{"compound": "Sb3N5", "space_group": "Cmcm", "system": "under uniaxial strain of +2.4% in the [001] direction, other dimensions fixed", "method": "PET-OMat-S (machine-learned potential)", "strain energy [meV per atom]": 6.867, "stress along the uniaxial loading direction (positive for tension) [GPa]": 6.281}
{"compound": "W4TaCN4", "space_group": "P-6m2", "method": "revPBE", "remark": "doubtful: the k-mesh, or the interpolation on it, may be too coarse", "electronic density of states near the Fermi level (within about 0.2 eV) [states/eV per atom]": 0.382}
{"compound": "magnesium cadmium beryllium selenide (Mg2Cd4BeSe7)", "space_group": "R3m", "method": "PET-MAD-S 1.6 (machine-learned potential)", "elastic stiffness constant C44 [GPa]": 16.33, "VRH Poisson's ratio": 0.345, "polycrystalline longitudinal sound velocity [km s⁻¹]": 3.929, "S-wave velocity of the polycrystalline material [km s⁻¹]": 1.909, "Debye temperature from elastic constants [K]": 214.5}
{"compound": "Al2Cu2Se3Te", "space_group": "C2", "system": "-0.8% axial strain in the [100] direction", "method": "LDA", "calculated band gap [eV]": 0.68}
{"compound": "Tl2As2SnS6", "space_group": "P-3", "system": "+0.5% uniaxial strain along [0001]", "method": "PBE", "lattice constant a [angstrom]": 6.762, "cell parameter along the c axis [angstrom]": 7.531, "ρ [g/cm3]": 4.842, "average nearest-neighbor distance ⟨dNN⟩ [angstrom]": 2.480, "shortest Tl–neighbor distance in the first coordination shell [angstrom]": 3.214, "longest Tl bond length in the first coordination shell [angstrom]": 3.604, "experiment": "unstrained Tl2As2SnS6 (P-3): a = 6.706 Å (single crystal, 293 K, single-crystal X-ray diffraction); unstrained Tl2As2SnS6 (erniggliite, P-3): density = 5.24 g/cm³ (X-ray density)"}
{"compound": "LaBe2N2Cl", "space_group": "P-6m2", "method": "PBE", "remark": "without LO-TO splitting", "maximum zone-center phonon frequency (no LO-TO splitting) [1/cm]": 784}
{"compound": "CdCsAs3O6", "space_group": "R3", "method": "PBEsol", "remark": "doubtful", "directional harmonic mean hole mass ⟨1/mh*⟩⁻¹ [mₑ]": 1.077}
{"compound": "intermetallic Be5Sc", "space_group": "P6/mmm", "method": "RPBE", "electronic density of states near the Fermi level (within about 0.2 eV) [states/eV per atom]": 0.275}
{"compound": "CaCu5-type Cu5Sr", "space_group": "P6/mmm", "system": "(0001) in-plane biaxial strain of -2%", "method": "PBEsol", "lattice constant a [angstrom]": 5.078, "cell parameter along the c axis [angstrom]": 4.032, "ρ [g/cm3]": 7.475, "average nearest-neighbor distance ⟨dNN⟩ [angstrom]": 2.566, "shortest Sr–neighbor distance in the first coordination shell [angstrom]": 2.932, "longest Sr bond length in the first coordination shell [angstrom]": 3.242, "experiment": "unstrained Cu5Sr (P6/mmm): a = 5.261, c = 4.058 Å (diffraction)"}
{"compound": "Co", "space_group": "Fm-3m", "method": "r2SCAN", "magnetic moment [Bohr magnetons per atom]": 1.84, "experiment": "saturation moment per atom = 1.74 μB (fcc, saturation magnetization)"}
{"compound": "alpha-Bi2SeO5", "system": "+0.5% axial strain in the [001] direction", "method": "PBE+D3(BJ)", "cell volume per atom [Å^3/atom]": 16.1, "experiment": "unstrained Bi2SeO5 (Aem2): volume = 15.91 Å³/atom (293 K, diffraction)"}
{"compound": "silver lithium tantalum sulfide (AgLiTa2S6)", "space_group": "Cmmm", "system": "external pressure of 1.5 GPa", "method": "revTPSS", "calculated band gap [eV]": 0.00}